Formula, Space group, Case, Method, Volume per atom [Å³/atom], experimental value
B19 MoIr, -, -2% biaxial strain in the (001) plane, r2SCAN meta-GGA, 14, unstrained MoIr (Pmma): volume 14.64 Å³/atom (diffraction)
Hf₃TaCN₃, Pmmm, -, HSEsol, 11, -
HfZr2Rh6Ga3, Immm, -, DFT (PBEsol), 15, -
MgZn₃O₄, I-42m, +1% uniaxial strain along [100], PET-OMat-S+D3(BJ) (machine-learned potential), 12, -
SeTe2, P1, -0.5% biaxial strain in the (001) plane, DFT-LDA, 29, -
Ag3Si2, R-3m, -, r2SCAN+SOC, 16, -
Mg₂Rh₂P, P4/mbm, -, r2SCAN meta-GGA, 16, -
cristobalite-type BAsO₄, -, -2.4% biaxial strain in the (110) plane, DFT-LDA, 10, unstrained BAsO4 (I-4): volume 11.26 Å³/atom (diffraction)
4H-SnS₂, P6₃mc, at 3 GPa, rev-vdW-DF2, 21, -
CuNiGe₃O₈, Cm, -, PET-OMat-S (machine-learned potential), 11, -
Pd₂B, Pnnm, +2% uniaxial strain along [001], PET-OMat-S (machine-learned potential), 13, unstrained Pd2B (Pnnm): volume 12.47 Å³/atom (diffraction)
HfPdCuGa, F-43m, -, MACE-MPA-0 (machine-learned potential), 16, -
BeCdGeTe4, I-4, -, r2SCAN0, 30, -
Pb3ZnSe4, I-42m, -, HISS, 35, -
Y₃Ag₄InSe₈, C2/m, -, MACE-MPA-0 (machine-learned potential), 31, -
NaTe, P63/mmc, -, DFT (PBEsol), 32, -
rock-salt InTe, -, -, DFT (PBEsol), 29, volume 29.22 Å³/atom (diffraction)
Ta₃Cr, P4/mmm, -, r2SCAN meta-GGA, 16, -
VHfNbC₃, P-3m1, -, PET-OMAD-S (machine-learned potential), 11, -
Sc₂GaN₃, P2/m, -, optPBE-vdW, 11, -
RhAlCl₆, C2, -, r2SCAN+D3(BJ), 22, -
La₄SnSe₃, I4/mmm, -0.8% uniaxial strain along [100], DFT (PBEsol), 29, -
Fe2CuAl3, P4/mmm, +0.75% uniaxial strain along [110], DFT (PBEsol), 12, -
Ga₄NP₂As, Pmm2, -, TM, 18, -